| crystal | symmetry | case | theory | remark | result | expt. |
|---|---|---|---|---|---|---|
| ordered Ta₀.₅Nb₀.₅OBr₂I | No. 8 | +1.6% axial strain along [001] at fixed cross-section | r2SCAN+D3(BJ) | - | strain energy per atom 0.494 meV/atom; uniaxial stress (tension positive) 0.333 GPa | - |
| NbNiAl2 | Pmmn | on the lattice of NbNiCu2 | HSE06 | - | calculated E_g 0.00 eV | - |
| AgLaSrSe₃ | No. 63 | - | HSE06 | - | calculated E_g 2.27 eV | - |
| ordered Cd₀.₂₅Zn₀.₇₅Se | No. 25 | - | HSE06 | - | V/N 24.5 A^3/atom | - |
| Mg2As2S4BrCl | Cm | - | HSE06 | - | lowest zone-centre optic mode frequency (negative when imaginary) 52.62 1/cm | - |
| Al₄Co | No. 139 | strained +3.38% in shear between [110] and [001] | PBEsol | - | mean density of states in a window of roughly ±0.2 eV centred on E_F 0.433 states/eV per atom; ħω_p (directional average) 6.553 eV; directionally averaged resistivity–mean free path product 9.322 10⁻¹⁶ Ω m²; strain energy per atom 2.686 meV/atom; shear component of the stress tensor 1.756 GPa | - |
| HgSnSeTe | No. 187 | - | r2SCAN+rVV10 | - | mean density of states in a window of roughly ±0.2 eV centred on E_F 0.160 states/eV per atom | - |
| ZnPbCs₂F₆ | No. 225 | - | LAK | - | electron effective mass 0.90 m_0 | - |
| HfPbO₃ | No. 11 | - | PBEsol | - | calculated direct gap E_g,dir 2.776 eV | HfPbO3 (perovskite, Pbam): band gap = 3.4 eV (optical measurement) |
| Ga₂Co₃Ge | No. 65 | - | r2SCAN | - | lowest zone-centre optic mode frequency (negative when imaginary) 107.6 1/cm | - |
| PtPd3Ge2Si2 | Amm2 | - | PBEsol | - | θ_D^el 322.1 K | - |
| BiAlSe₃ | No. 12 | - | MACE-MPA-0+D3(BJ) (machine-learned potential) | - | formation energy -0.48 eV/atom | - |
| MoHfSi₂C₄ | No. 156 | - | PBEsol | - | formation energy 0.09 eV/atom | - |
| ordered CsCuS₀.₅Se₀.₅ | No. 38 | - | PBEsol | - | ε(0) 8.1 | - |
| ordered Ga₀.₈Al₀.₂P₀.₈As₀.₂ | No. 119 | - | r2SCAN | - | lowest zone-centre optic mode frequency (negative when imaginary) 74.83 1/cm | - |
| NbVC₂ | No. 187 | - | PBEsol | - | calculated E_g 0.00 eV | - |
| CoSn2 | I4/mcm | - | vdW-DF3-opt2 | - | mean density of states in a window of roughly ±0.4 eV centred on E_F 0.589 states/eV per atom | - |
| ZnTeO₄ | No. 13 | - | PBEsol | - | lowest zone-centre optic mode frequency (negative when imaginary) 108.8 1/cm | - |
| MgRh₅ | No. 65 | - | r2SCAN+SOC | - | mean density of states in a window of roughly ±0.2 eV centred on E_F 1.167 states/eV per atom | - |
| NbTaSi₃C₅ | No. 156 | external pressure of 6 GPa | HSE06 | doubtful: the average over energy may be far from the value at the Fermi level itself, and can even change the other way | mean density of states in a window of roughly ±0.2 eV centred on E_F 0.255 states/eV per atom | - |
| SnMgAs₂ | No. 33 | - | r2SCAN | - | electron effective mass 0.10 m_0 | - |
| KSnSe2S | P-1 | - | r2SCAN+D3(BJ) | - | directional harmonic mean hole mass ⟨1/m_h*⟩⁻¹ 1.365 m_0 | - |
| NbGa | Cmcm | - | PBEsol | - | lowest zone-centre optic mode frequency (negative when imaginary) 95.02 1/cm | - |
| InSn₂Au₃ | No. 187 | - | PBEsol | - | mean density of states in a window of roughly ±0.2 eV centred on E_F 0.319 states/eV per atom; ħω_p (directional average) 6.129 eV; intraband plasma frequency ω_p (E ∥ ab) 6.493 eV; c-axis Drude plasma frequency 5.325 eV; directionally averaged resistivity–mean free path product 13.30 10⁻¹⁶ Ω m²; product of resistivity and electron mean free path in the ab plane 12.09 10⁻¹⁶ Ω m² | - |